[PBEsol] zinc-blende GaN in F-43m: volume = 11.4 Å3/atom; vs experimental value: GaN (P63mc): volume 11.52 Å³/atom (diffraction)
[PBE] ordered W0.2Mo0.8 in Fmmm, #69, (010) surface plane, 4.4 Å slab: workfunction = 4.63 eV
[r2SCAN] TiW in Cmmm, #65, (010) surface plane, 9.0 Å slab: DOS near E_F (about ±0.2 eV) = 1.390 states/eV per atom
[r²SCAN+rVV10] HfSSe in P3m1, #156, 2D form, 2-layer stack (remark: doubtful): electron affinity = 5.07 eV